derived from AMSET without the carriers' screening of phonons (r2SCAN's bands fitted to HSE06's, with spin-orbit coupling), and from the phonons' Boltzmann equation (r2SCAN+rVV10) predicts that chalcopyrite MgGeSb₂ has a figure of merit zT at 300 K and optimal hole doping, with κ_l from first principles of 0.052.
Experiment gives FeS (P4/nmm) a volume of 17.03 Å³/atom (298 K, diffraction). DFT (r2SCAN) predicts that mackinawite (ferrous sulfide) (P4/nmm, #129) (without spin polarization) has a volume of 16.6 Å3/atom.
phonons at Γ and the response to a field (r2SCAN) predicts that monoclinic CuIn₅Se₄S₄ (C2, #5) (temperature: 600, bands: hse06, carriers: electrons, doping: 19) has an ε_static as supplied to AMSET of 10.8 and an effective POP energy of 24 meV.
r2SCAN+rVV10 gives ZnGa4As4S (R3m) a lattice thermal conductivity along the a axis at 300 K from the Boltzmann transport equation with r2SCAN of 24.66 W/(m K), a lattice contribution to the thermal conductivity along b at 300 K (Boltzmann transport, r2SCAN meta-GGA) of 24.66 W/(m K), a phonon thermal conductivity along the c axis at 300 K from r2SCAN Boltzmann transport calculations of 19.58 W/(m K), a phonon mean-free-path at a normalised accumulated thermal conductivity of 0.5 at 300 K (Peierls–Boltzmann equation, r²SCAN) of 241.6 nm, a κ_L (avg., isotopically pure, 300 K, r2SCAN-BTE) of 23.43 W/(m K) and a r2SCAN BTE 4ph share of heat-carrying phonon scattering at T = 300 K of 10.1 %.
full matrix elements in PBEsol, on HSE06's bands predicts that orthorhombic distrontium silicide (carriers: both) has a μ_e from full e–ph matrix elements of 250 cm²/(V s).
DFT (r2SCAN) gives tetragonal PrMgPb (I4/mmm, #139) (remark: 4f moments left out) a total magnetic moment per atom of 0.00 Bohr magnetons per atom.
DFT (r2SCAN) gives a (130) slab of orthorhombic Mg₆Au (Cmcm, #63) a γ_surf of 0.84 J m⁻².
Experiment gives BaNb2O6 (C2221) a band gap of 3.77 eV (powder, diffuse reflectance). hybrid DFT (HSE06) predicts that orthorhombic barium metaniobate (BaNb₂O₆) (Pmma, #51) has a calculated smallest direct gap of 3.89 eV.
As measured, MgTe (P63mc) has a volume of 32.42 Å³/atom (diffraction). r2SCAN, at 300 K with vibrations gives cubic magnesium telluride (MgTe) (F4̄3m, #216) a vibrationally corrected r²SCAN volume at 300 K of 34.05 Å3/atom.
DFT (r2SCAN) predicts that a (111) slab of tetragonal CaGeN (P4/nmm, #129) has an E_vac − E_F of 3.15 eV.
Boltzmann equation in r2SCAN gives orthorhombic Y₃CoO₆ (Cmc2₁, #36) a fractional contribution of intermode tunnelling to κ_ph at T = 300 K from the phonon Boltzmann equation in r2SCAN of 12.69 % and a mean relative phonon linewidth at 300 K (r2SCAN) of 2.6 %.
PBEsol, with HSE06's band energies predicts that tetragonal AgAl₃As₂Se₂ (P4̄m2, #115) has a hole mobility weighted by the density-of-states effective mass to the power 3/2 of 45 cm²/(V s) and a basal-plane hole mobility (tetragonal, trigonal or hexagonal crystal) of 63 cm²/(V s).
r2SCAN+U gives rhombohedral ZnCoFe₄O₈ (R3m, #160) (temperature: 300, grain: 50) (remark: without scattering by spins) a lattice thermal conductivity along the most conductive direction at 300 K (BTE, r2SCAN+U) of 16.33 W/(m K), a r2SCAN+U BTE mean phonon thermal conductivity at 300 K neglecting phonon-isotope scattering of 16.34 W/(m K), a lattice thermal conductivity along the a axis at 300 K from the Boltzmann transport equation with r2SCAN+U of 16.33 W/(m K), a b-axis lattice thermal conductivity κ_l at T = 300 K from Boltzmann transport theory at the r²SCAN+U level of 16.33 W/(m K) and a phonon thermal conductivity in the c direction at 300 K from the BTE with r2SCAN+U force constants of 16.02 W/(m K).
DFT (r2SCAN) predicts that monoclinic potassium hexachlororuthenate(IV) (K₂RuCl₆) (C2/m, #12) has a highest magnetic moment on any atom of 1.34 μB and a magnetisation μ_0M of 0.00 T.
DFT (r2SCAN) gives trigonal Ta₃NbC₂ (P3m1, #156) a modulus of rigidity of 140 GPa and a Young's modulus of 356 GPa.
G0W0@r2SCAN gives tetragonal CaAu₂O₄ (I4₁/a, #88) (start: r²SCAN) a lowest direct r2SCAN+G0W0 bandgap of 3.43 eV and a smallest vertical gap minus band gap by single-shot GW on r2SCAN orbitals of 0.03 eV.
DFT (r2SCAN) gives cubic Ni₇As (Fm3̄m, #225) a highest magnetic moment on any atom of 0.82 μB, a magnetisation μ_0M of 0.52 T, a magnitude of the spin polarisation of the Fermi-level density of states of 49 % and a ferromagnetic stabilization energy relative to the lowest competing magnetic order of 28 meV per magnetic atom.
r2SCAN, with independent particles gives hexagonal DyAuIn (P6̄2m, #189) an imaginary refractive index k of the film at 193 nm of 1.80 and a n (film, λ = 193 nm) of 1.27.
DFT (r2SCAN) gives orthorhombic TiCu₃Zn (Cmcm, #63) a volume of 12.8 Å3/atom.
In experiments on TiSi2 (Fddd), the work function is 3.95 eV. DFT (r2SCAN) gives a (151) slab of C49 titanium disilicide an E_vac − E_F of 4.37 eV.
G0W0@r2SCAN predicts that orthorhombic Sr₂Sn (Pnma, #62) has a G0W0 Fermi surface complexity factor for holes of 2.1, a minimum directional hole effective mass (G₀W₀) of 0.18 mₑ, a G0W0 hole effective mass along the heaviest direction of 1.87 mₑ, an assured p-type complexity factor calculated with G0W0 of 2.1 and an assured valence-band density of states effective mass in the G0W0 approximation of 0.73 mₑ.
the Bethe-Salpeter equation for an X-ray absorption spectrum (on r2SCAN's bands) predicts that orthorhombic caesium metavanadate (CsVO₃) (Pbcm, #57) (remark: at one of O's 3 sites) has an O K-edge XANES first-peak cross section (BSE) of 1.87 Mb.
DFT (r2SCAN) gives tetragonal Zr₄Cu₃ (I4/mmm, #139) a bulk modulus K of 117 GPa.
DD-r2SCANH with spin-orbit coupling gives tetragonal MgBeSn₂P₄ (I4̄, #82) a DD-r²SCANH direct–fundamental gap difference E_g,dir − E_g of 0.08 eV.
r2SCAN+rVV10 gives a (110) slab of zinc-blende boron phosphide (F4̄3m, #216) a γ_surf of 2.32 J m⁻².
DFT (r2SCAN) predicts that G-phase Nb₆Co₁₆Ge₇ has a modulus of rigidity of 111 GPa and a Young's modulus of 283 GPa.
DFT (r2SCAN) gives Ti6AuIn (Pm-3) a mass per unit volume of 7.24 g/cm³, a ΔE vs. competing phases of 15 meV atom⁻¹, a cohesive energy per atom of 4.52 eV per atom and a DOS at E_F of 0.93 per eV per atom.
r2SCAN, with independent particles predicts that orthorhombic MnFe₅ (Amm2, #38) has an imaginary refractive index k of the film at 193 nm of 1.52, a n (film, λ = 193 nm) of 1.01 and a layer thickness d (OD = 3, λ = 193 nm) of 74 nm.
DFT (r2SCAN) predicts that CuCd2GaTe4 (I-42m) has a lattice thermal conductivity along the a axis at 300 K from the Boltzmann transport equation with r2SCAN of 4.46 W/(m K), a lattice contribution to the thermal conductivity along b at 300 K (Boltzmann transport, r2SCAN meta-GGA) of 4.46 W/(m K), a phonon thermal conductivity along the c axis at 300 K from r2SCAN Boltzmann transport calculations of 4.10 W/(m K), a phonon mean-free-path at a normalised accumulated thermal conductivity of 0.5 at 300 K (Peierls–Boltzmann equation, r²SCAN) of 98.0 nm, a κ_L (avg., isotopically pure, 300 K, r2SCAN-BTE) of 4.40 W/(m K) and a r2SCAN BTE 4ph share of heat-carrying phonon scattering at T = 300 K of 16.9 %.
DFT (r2SCAN) gives rhombohedral Sc₂SiS (R3̄m, #166) a mass per unit volume of 3.24 g/cm³, a ΔE vs. competing phases of 81 meV atom⁻¹, a cohesive energy per atom of 5.34 eV per atom and a DOS at E_F of 0.24 per eV per atom.
DFT (r2SCAN) gives orthorhombic ScFe₃Si₂ (Pmmn, #59) a total magnetic moment per atom of 0.87 Bohr magnetons per atom.
As measured, Ag2Cu2O3 (I41/amd) has a volume of 13.22 Å³/atom (diffraction). DFT (r2SCAN) gives Ag2Cu2O3 (I41/amd) a volume of 13.2 Å3/atom.